{"compound": "ZrNb2C3", "space_group": "Immm, #71", "method": "isotropic Eliashberg theory in r²SCAN", "T_c from the isotropic Eliashberg equations using r2SCAN with any SOC correction applied [K]": 9.2}
{"compound": "Ca2SnGe2", "space_group": "P4/mbm, #127", "method": "r2SCAN", "formation energy from the elements [eV atom⁻¹]": -0.62}
{"compound": "Y2Ge", "space_group": "Pnma, #62", "system": "(100) slab", "method": "r²SCAN+rVV10", "vacuum work function [eV]": 3.09}
{"compound": "RuSi4P4", "space_group": "P1", "method": "r2SCAN", "elastic shear modulus [GPa]": 96, "Young's modulus (Y) [GPa]": 231}
{"compound": "Ca4SiO6", "space_group": "R-3c, #167", "system": "(01-11) slab", "method": "r2SCAN", "surface energy γ [J m⁻²]": 1.05}
{"compound": "Ag2CdSiTeSe3", "space_group": "Pc", "method": "HSE06", "cell volume per atom [Å3/atom]": 27.4}
{"compound": "AgMg2AlS4", "space_group": "I-42m, #121", "method": "r2SCAN", "net magnetic moment μ [μB/atom]": 0.00}
{"compound": "In4Sb2S9", "space_group": "P-3c1, #165", "method": "r²SCAN+rVV10", "elastic shear modulus [GPa]": 25, "Young's modulus (Y) [GPa]": 67}
{"compound": "Na2Si2O5", "space_group": "Ccc2, #37", "method": "HSE06", "formation energy from the elements [eV atom⁻¹]": -2.60, "expt.": "Na2Si2O5 (phase not stated): formation enthalpy = -588.55 kcal/mol (single crystal, 298.15 K, HF solution calorimetry)"}
{"compound": "Gd3FeO6", "space_group": "Cmc2_1, #36", "method": "r²SCAN+rVV10", "volumetric mass density [g/cc]": 7.53, "energy relative to the most stable decomposition products [meV atom⁻¹]": 4, "cohesive energy of the solid [eV atom⁻¹]": 6.77}
{"compound": "chalcopyrite BeSiAs2", "system": "temperature: 300, mass of: As, mass: 31.0", "method": "Boltzmann equation in r²SCAN, with As's mass set to 31", "relative coherence contribution to the lattice thermal conductivity at 300 K (BTE, r2SCAN, one element's mass changed) [%]": 0.35, "4-phonon to total scattering rate ratio τ_4ph⁻¹/τ_tot⁻¹ for heat-carrying modes with one element's mass rescaled (phonon BTE, r2SCAN, 300 K) [%]": 6.4, "phonon mean free path at 50% cumulative lattice thermal conductivity at 300 K (BTE, r2SCAN, one element's mass changed) [nm]": 742.9, "κ_L along a at 300 K (BTE, r2SCAN, one element's mass modified) [W/(m·K)]": 104.99, "r2SCAN lattice thermal conductivity κ_lat in the b direction at 300 K from the Boltzmann transport equation with one element's mass altered [W/(m·K)]": 104.99, "κ_ph ∥ c (300 K, phonon BTE, DFT-r2SCAN, modified mass for one element) [W/(m·K)]": 103.12}
{"compound": "HfRh3B", "space_group": "Pm-3m, #221", "method": "r2SCAN", "theoretical band gap [eV]": 0.00}
{"compound": "KLi2As", "space_group": "Pmmn", "system": "bands: hse06, direction: fastest, kelvin: 300, field: 100, length: 50, screening: 0.128", "method": "ensemble Monte Carlo (on r²SCAN's valleys corrected by HSE06, with an input set by hand)", "remark": "with an input chosen by hand", "electron v_avg from x = 0 to 50 nm under an applied field of 100 kV/cm [10⁷ cm/s]": 1.10, "MC-simulated electron mobility μ_n along the applied field [cm² V⁻¹ s⁻¹]": 130}
{"compound": "CaGe3", "space_group": "I4/mmm", "method": "isotropic Eliashberg theory in r²SCAN", "isotropic Eliashberg T_c [K]": 7.0, "expt.": "superconducting temperature = 6.8 K (on a sample synthesised at high pressure)"}
{"compound": "RbCd4As3", "space_group": "R-3m, #166", "system": "(10-17) slab", "method": "r2SCAN", "surface energy γ [J m⁻²]": 0.41}
{"compound": "CuIn2Se4", "space_group": "Fd-3m", "method": "r²SCAN+rVV10", "bulk modulus B_0 [GPa]": 70}
{"compound": "pyrochlore La2Hf2O7", "space_group": "Fd-3m, #227", "method": "r²SCAN0", "theoretical direct gap E_g^dir [eV]": 7.13, "theoretical E_g (with SOC) [eV]": 7.05, "volumetric mass density [g/cc]": 8.01, "energy relative to the most stable decomposition products [meV atom⁻¹]": -77, "expt.": "density = 7.84 g/cm³ (pyrochlore); La2Hf2O7 (pyrochlore, Fd-3m): optical gap = 5.55 eV (film, indirect, annealed at 950 C, transmittance Tauc plot)"}
{"compound": "B3 MgSe", "method": "HSE06", "theoretical direct gap E_g^dir [eV]": 3.64, "theoretical E_g (with SOC) [eV]": 3.50, "expt.": "band gap = 4.05 eV (zinc blende, 300 K)"}
{"compound": "Zn2InPN4", "space_group": "I-4, #82", "method": "HSE06", "theoretical band gap [eV]": 2.80}
{"compound": "CaSc2Te3", "space_group": "P-3m1, #164", "method": "r²SCAN+rVV10", "cell volume per atom [Å3/atom]": 27.2}
{"compound": "BiMg2GaN4", "space_group": "Pmn2_1, #31", "method": "r2SCAN", "formation energy from the elements [eV atom⁻¹]": -0.32}
{"compound": "Mn2As", "space_group": "P4/nmm, #129", "method": "r2SCAN", "elastic shear modulus [GPa]": 32, "Young's modulus (Y) [GPa]": 83}
{"compound": "Er2SnC", "space_group": "Pmma, #51", "system": "spin polarization neglected", "method": "r2SCAN", "formation energy from the elements [eV atom⁻¹]": -0.72}
{"compound": "Rh7Sn3H2", "space_group": "Cmmm, #65", "method": "r2SCAN", "net magnetic moment μ [μB/atom]": 0.00}